Computed values

We ran HSE06@PBE on Si2GeO6 (space group C222) (under biaxial strain of +1% in the (001) plane) and found that its computed lowest direct bandgap is 6.775 eV.
When ordered WS0.75Se1.25 (space group P3m1) (+3% biaxial (0001) strain at constant perpendicular cell length) is calculated with PBE, the computed lowest direct bandgap is 0.875 eV.
In experiments on unstrained CdTe (F-43m), the band gap is 1.5 eV (bulk). When zinc-blende CdTe (space group F-43m) (-0.5% uniaxial strain along [111]) is calculated with B3LYP, the computed lowest direct bandgap is 1.887 eV.
We ran PBE on Sr2TiSnO6 (strontium titanium tin oxide) (space group Pmm2) and found that its computed lowest direct bandgap is 2.839 eV.
When W3MoSe8 (space group Imm2) (-1% biaxial strain in the (001) plane) is calculated with r2SCAN+rVV10, the computed lowest direct bandgap is 1.294 eV.
We ran HSE06@PBE on ordered GaSe0.75S0.25 (space group P3m1) (-1% strain applied along the [1-100] axis) and found that its computed lowest direct bandgap is 1.725 eV.
As measured, MgGeN2 (Pna21) has a band gap of 4.28 eV (film, optical transmittance). When magnesium germanium nitride (MgGeN2) (space group P3m1) is calculated with PBE (remark: doubtful: the gap is so narrow that the bands may be crossed or inverted), the computed lowest direct bandgap is 0.111 eV.
We ran PBE+D3 on ordered Sn0.5Ge1.5SiN4 (space group Pm) and found that its computed lowest direct bandgap is 2.081 eV.
In the lab, unstrained ZrO2 (monoclinic, P21/c) shows a smallest direct gap of 5.3 eV (electron energy loss spectroscopy). We ran PBEsol on monoclinic zirconium dioxide (space group P21/c) (+0.75% strain applied along the [010] axis) and found that its computed lowest direct bandgap is 3.658 eV.
Experimentally, ScN (rock-salt, Fm-3m) has a smallest direct gap of 2.1 eV. When h-scandium nitride (space group P63/mmc) is calculated with revPBE, the computed lowest direct bandgap is 1.211 eV.
We ran HSE06 on ordered CaZr0.5Ti0.5O3 (space group Amm2) and found that its computed lowest direct bandgap is 4.981 eV.
We ran BLYP on ordered In0.5Ga0.25Al0.25N (space group Cm) (+2.25% strain applied along the [100] axis) and found that its computed lowest direct bandgap is 0.793 eV.
When WPb2TeO8 (space group I-4) is calculated with r2SCAN, the computed lowest direct bandgap is 3.035 eV.
We ran PBEsol on half-Heusler BiNiY and found that its computed lowest direct bandgap is 0.725 eV.
Experiment gives MoO3 (orthorhombic alpha-MoO3, Pnma) a smallest direct gap of 3.2 eV (nanostructure, diffuse reflectance spectroscopy). When beta′-MoO3 (space group P21/c) (-1% biaxial strain in the (001) plane) is calculated with LDA, the computed lowest direct bandgap is 1.371 eV.
When Ga2S3 (Cc) is measured, the band gap is 3.2 eV. We ran HSE06@PBE on gallium(III) sulfide (Ga2S3) (space group R-3c) and found that its computed lowest direct bandgap is 1.710 eV.
We ran HSE06@PBE on an ultrathin sheet of ordered Sn0.5Ge0.5Se0.5Te0.5 (uniaxial strain of +1.6% parallel to the shortest primitive vector) and found that its computed lowest direct bandgap is 0.981 eV.
When BiCuSeO (space group P4/nmm) (-1% biaxial strain in the (110) plane) is calculated with HSE06, the computed lowest direct bandgap is 1.400 eV.
We ran mBJ on Ti5SiN8 (space group F-43m) (+2% biaxial (001) strain at constant perpendicular cell length) and found that its computed lowest direct bandgap is 1.106 eV.
When a sheet of Mo2S3Se (+1.5% uniaxial strain along a shortest lattice vector, other dimensions held) is calculated with SCAN, the computed lowest direct bandgap is 1.592 eV.
We ran HSE06 on SnZrS3Se (space group P3m1) (-3.6% biaxial (0001) strain at constant perpendicular cell length) (remark: doubtful: the step to a band edge, which was taken from another method's bands, may not hold here) and found that its computed lowest direct bandgap is 1.798 eV.
Experimentally, CdS (sphalerite, F-43m) at ambient pressure has a band gap of 2.4 eV. When zinc-blende cadmium sulphide (space group F-43m) (2 GPa) is calculated with GW (G0W0 from PBE), the computed lowest direct bandgap is 2.230 eV.
We ran r2SCAN on ordered Hf0.25Zr0.25Ti0.5O2 (space group Amm2) and found that its computed lowest direct bandgap is 2.819 eV.
We ran r2SCANh on RbY2CuS4 (space group Cmcm) and found that its computed lowest direct bandgap is 1.940 eV.
When beryllium chloride (BeCl2) (space group P-3m1) is calculated with HSE06@PBE, the computed lowest direct bandgap is 7.675 eV.
We ran PBE on ordered In0.4Ga0.2Al0.4P (space group R3m) (under biaxial strain of +1% in the (10-10) plane) and found that its computed lowest direct bandgap is 1.141 eV.
In experiments on In2O3 (Ia-3) at ambient pressure, the band gap is 2.61 eV. We ran PBE on corundum-type indium(III) oxide (space group R-3c) (2 GPa) and found that its computed lowest direct bandgap is 1.283 eV.
We ran HSE06@PBE on Hf3GeO8 (space group Cmmm) (12 GPa) and found that its computed lowest direct bandgap is 3.026 eV.
As measured, unstrained Mg3P2 (Ia-3) has a band gap of 1.6 eV (approximate value). When magnesium phosphide (Mg3P2) (space group P-3m1) (under biaxial strain of -0.5% in the (0001) plane) is calculated with PBE+D3, the computed lowest direct bandgap is 1.923 eV.
In experiments on unstrained SiC (cubic, F-43m), the smallest direct gap is 6.0 eV (300 K). When 4H-silicon carbide (under biaxial strain of -0.8% in the (0001) plane) is calculated with HSE06@PBE, the computed lowest direct bandgap is 4.395 eV.
We ran HSE06@PBE on zirconium germanate (ZrGeO4) (space group P2/c) and found that its computed lowest direct bandgap is 5.244 eV.
When Mo4Se3Te5 (space group Pm) (-3% biaxial strain in the (001) plane, other dimensions held) is calculated with LDA, the computed lowest direct bandgap is 0.705 eV.